DFT results

Mg6GeO8 [Fm-3m] (-4.5% biaxial strain parallel to (001)) was studied in PET-OMAD-S (machine-learned potential), where its total energy per atom referenced to zero strain equals 42.21 meV/atom and its average in-plane stress (tensile positive) equals -16.71 GPa.
Within DFT (PBEsol), CuGaSeTe [I212121] is found to have a lowest optical-branch frequency at the BZ center (negative for an imaginary mode) of 56.33 cm^-1.
ScNi3Al4 [Im-3m] was studied in DFT (LDA), where its E_f equals -0.33 eV/atom.
SiZr2TiO8 [Cmm2] was studied in WC (remark: doubtful: it includes the strain energy of another functional's geometry), where its E_f equals -3.11 eV/atom.
Sn3S2Te [P-3m1] (using the Pb3S2Te cell parameters) was studied in hybrid DFT (HSE06), where its calculated band gap Eg equals 0.19 eV.
SbTeS2 [P1] was studied in HISS, where its calculated direct band gap equals 1.175 eV.
Within DFT (PBEsol), Y2PdAl6 [P-3m1] is found to have a density of states N(E) averaged over approximately EF ± 0.2 eV of 0.477 states/eV per atom, an arithmetic mean of the Voigt and Reuss shear moduli of 43.85 GPa, a Young's modulus (Voigt–Reuss–Hill average) of 113.3 GPa, an elastic constant C11 of 163.8 GPa, an elastic constant C12 of 43.29 GPa and an elastic constant C13 of 69.90 GPa.
Within PET-OMat-S+D3(BJ) (machine-learned potential), Na4H4TeSSe2 [Cm] is found to have a bulk elastic modulus of 21 GPa.
HfNbP [P-62m] was studied in DFT (LDA), where its average volume per atom equals 16.1 Å^3/atom.
Within r2SCAN+rVV10, TaPt [Amm2] (using the MoPt cell parameters) is found to have a density of states N(E) averaged over approximately EF ± 0.2 eV of 0.877 states/eV per atom.
Within hybrid DFT (HSE06), KNa2Sc3Se6 [Cm] is found to have a calculated band gap Eg of 2.30 eV.
Within PET-OMAD-S (machine-learned potential), LaAuInGa2 [Imm2] is found to have an arithmetic mean of the Voigt and Reuss shear moduli of 28.49 GPa, a Young's modulus (Voigt–Reuss–Hill average) of 76.22 GPa, a Poisson's ratio from the Hill-averaged bulk and shear moduli of 0.338, a polycrystalline longitudinal elastic wave velocity vl of 3.576 km/s, an isotropic aggregate VS of 1.770 km/s and a Debye temperature from elastic wave velocities of 212.6 K.
Er2SbO2 [I4/mmm] was studied in SevenNet-l3i5 (machine-learned potential) (remark: without LO-TO splitting), where its highest-frequency Γ mode without LO–TO splitting equals 523 cm^-1.
Within hybrid DFT (HSE06), silver aluminum sulfide [C2] (using the AuAlS2 cell parameters) is found to have a calculated band gap Eg of 2.54 eV. In experiments on unstrained AgAlS2 (I-42d), the band gap is 3.13 eV (single crystal, room-temperature gap).
Within MN15-L, CaBaTi2O6 [Amm2] (remark: doubtful) is found to have an orientationally averaged effective hole mass (harmonic average) of 1.274 m₀.
Ga4N3P [P3m1] was studied in DFT (r2SCAN), where its density of states N(E) averaged over approximately EF ± 0.2 eV equals 0.045 states/eV per atom.